DFT results

[BLYP] Ni2AuBi (Fm-3m): average DOS within approximately ±0.2 eV of the Fermi level = 0.669 states/eV per atom, mean Fermi speed = 4.309 10⁵ m/s
[LAK] tetragonal TiO2 (P42/nmc, tetragonal): formation energy = -3.27 eV/atom; vs expt.: TiO2 (rutile, P42/mnm): formation enthalpy = -944 kJ/mol (298 K)
[r2SCAN meta-GGA] orthorhombic Ta2O5 (Pmmn, orthorhombic), -0.75% uniaxial strain parallel to [010]: m_e* = 0.49 m_e
[GGA-PBEsol] hexagonal Hf2TaNbN4 (P-6m2, hexagonal), P-6m2 configuration, 20% heteroatomic pairs: volume = 10.9 Å³ per atom
[r2SCAN meta-GGA] WMo3O12, two-dimensional crystal, biaxial strain ε_∥ = -1% (remark: doubtful): VBM depth below vacuum = 8.93 eV
[GGA-PBE] Ga5As2Sb3 (R3m), +3% uniaxial strain along [0001]: unit-cell edge length a = 4.251 Å, c-axis lattice parameter = 53.76 Å, density = 5.115 g cm⁻³, average nearest-neighbor distance = 2.600 Å, minimum first-shell distance around As = 2.525 Å, longest center-to-vertex distance in the As coordination polyhedron = 2.581 Å
[PBE0@PBE] trigonal Mg2STe (P3m1, trigonal): theoretical band gap = 3.04 eV
[Tersoff (force field)] hexagonal-diamond Ge (P63/mmc), +2% uniaxial strain along [11-20] (remark: without LO-TO splitting): highest Γ-point phonon frequency = 328 cm⁻¹; vs expt.: unstrained Ge (4-layer polytype, P63/mmc): highest zone-centre phonon = 299 cm⁻¹ (powder, Raman)
[PET-OMat-S+D3(BJ) (machine-learned potential)] monoclinic Ga6Se5S (Cm, monoclinic): volume = 24.0 Å³ per atom
[PET-OMat-S (machine-learned potential)] monoclinic ZnCd3S4 (Cm, monoclinic), +2% uniaxial strain parallel to [001]: volume = 24.8 Å³ per atom
[GGA-PBE] C40 VGe2: average DOS within approximately ±0.2 eV of the Fermi level = 0.653 states/eV per atom
[PBE0] In2Ga2AsSb3 (Cm), +1.5% biaxial strain in the (001) plane: theoretical band gap = 0.75 eV